At the PET-OMat-S (machine-learned potential) level, tetragonal BaWO₄ shows a bulk elastic modulus of 54 GPa. Measurements on it find a bulk modulus of 52 GPa (scheelite, 300 K, powder x-ray diffraction under pressure).